DFT results

Cu2GeTe3 (#44), +1% biaxial strain in the (010) plane; GGA-PBEsol; atomic volume 26.5 Å^3/atom
VIr3Al2 (#123); HSE; atomic volume 13.4 Å^3/atom
ordered Zr0.5Ti0.5Se2 (#10); rVV10; atomic volume 24.2 Å^3/atom [expt.: volume 23.13 Å³/atom (diffraction)]
BeCdGeS3O (#1), +1% biaxial strain in the (010) plane; MACE-MPA-0 (machine-learned potential); atomic volume 19.3 Å^3/atom
Zr3Sc3Ru2Pd4 (#139); r²SCAN; atomic volume 17.8 Å^3/atom
ordered Mg0.6Hg0.4Te (#160); GGA-PBEsol; atomic volume 33.8 Å^3/atom
AsTeCl (#12); HSE06+D3(BJ); atomic volume 25.6 Å^3/atom
Zn4SSe2Te (Pmm2); PBEsol+U; atomic volume 22.0 Å^3/atom
AgZn2InSe4 (#121); GGA-PBEsol; atomic volume 24.7 Å^3/atom
KMgCuSe2 (#13), at 2 GPa; PET-OMat-S (machine-learned potential); atomic volume 24.5 Å^3/atom
Sc3PtIn2 (#123); r²SCAN; atomic volume 20.9 Å^3/atom
NaAuP2 (#8); AM05; atomic volume 23.3 Å^3/atom
TiRh7 (Fm-3m), +3% biaxial strain in the (001) plane; DFT-LDA; atomic volume 13.7 Å^3/atom
Sr2Sc2O5 (#12); r²SCAN; atomic volume 14.7 Å^3/atom
ordered In0.5Al0.25Ga0.25P0.5Sb0.5 (#8); r²SCAN; atomic volume 27.2 Å^3/atom
chalcopyrite AgAlSe2 (#122), at 0.5 GPa; GGA-PBEsol; atomic volume 23.9 Å^3/atom [expt.: AgAlSe2 (I-42d) at ambient pressure: volume 23.83 Å³/atom (diffraction)]
Co3CuAl2 (#99), -1.5% biaxial strain in the (001) plane; optB88-vdW; atomic volume 11.6 Å^3/atom
Y3GaN (#221); vdW-DF-cx; atomic volume 20.9 Å^3/atom
In4Bi (P-3m1); r2SCAN+SOC; atomic volume 28.1 Å^3/atom
MgBeZn2Te4 (R3m), -2.4% biaxial strain in the (10-10) plane; HSE; atomic volume 27.6 Å^3/atom
Ga (Cmcm), at 12 GPa; DFT-LDA; atomic volume 15.3 Å^3/atom [expt.: Ga (Cmcm) at ambient pressure: volume 18.68 Å³/atom (257 K, diffraction)]
SnHg2Zn2Te5 (R3m); PBE0-1/3; atomic volume 34.1 Å^3/atom
Zn3S2Se (#160); GGA-PBEsol; atomic volume 20.2 Å^3/atom
Nb3Mo2Rh (#123); GGA-PBEsol; atomic volume 16.1 Å^3/atom
LiBr (#136); r²SCAN; atomic volume 26.0 Å^3/atom [expt.: LiBr (Fm-3m): volume 20.81 Å³/atom (diffraction)]
YbCo2 (#141); MACE-MPA-0 (machine-learned potential); atomic volume 14.9 Å^3/atom [expt.: YbCo2 (Fd-3m): volume 15.04 Å³/atom (diffraction)]
TiIrGe (#187), +1.5% uniaxial strain along [0001]; optB88-vdW; atomic volume 15.5 Å^3/atom
GaAl2P2As (P3m1), +0.75% biaxial strain in the (0001) plane; r²SCAN; atomic volume 21.4 Å^3/atom
Ga4Sb3P (P-43m), -1.5% uniaxial strain along [111]; LAK; atomic volume 27.7 Å^3/atom
Li4CuNBrCl (#44), -0.5% biaxial strain in the (010) plane; WC; atomic volume 16.3 Å^3/atom
anatase TiO2; HSE; atomic volume 11.3 Å^3/atom [expt.: volume 11.36 Å³/atom (diffraction)]
CaSnZnSb2 (#36); GGA-PBEsol; atomic volume 26.5 Å^3/atom